DFT results

rSCAN run on Mg3BN3 (P4/mmm), started as P4/mmm finished: V/N = 10.6 Å3/atom; vs experiment: Mg3BN3 (P63/mmc): volume 12.46 Å³/atom (diffraction)
SevenNet-0 (machine-learned potential) run on barium silicide (BaSi2) (#191) finished: lowest optical-branch frequency at the BZ center (negative for an imaginary mode) = -31.85 cm-1
r²SCAN run on ordered CuGaSe1.5Te0.5 (#5), +1.2% shear strain between [100] and [010] (remark: without LO-TO splitting) finished: highest phonon wavenumber at q = 0 (without LO–TO splitting) = 239 cm-1
HSE06 run on TiAuZnSn (Pmmm) finished: electronic density of states near the Fermi level (within about 0.2 eV) = 0.341 states/eV per atom, Fermi-surface average of v_F = 5.969 10⁵ m/s, polycrystalline shear modulus in the Voigt-Reuss-Hill approximation = 50.52 GPa, polycrystalline Young's modulus (Hill) = 132.6 GPa, Poisson's ratio (Voigt–Reuss–Hill average) = 0.313, polycrystalline longitudinal elastic wave velocity v_l = 4.265 km s⁻¹